Computed values

Formula & Symmetry & Theory & Volume [Å3/atom] & observed \\
\hline
D022 Pd$_3$Ta & - & EAM (force field) & 15.7 & volume = 15.01 Å³/atom (diffraction) \\
AgGa$_5$In & P4/mmm, no. 123 & HSE06 hybrid DFT & 20.4 & - \\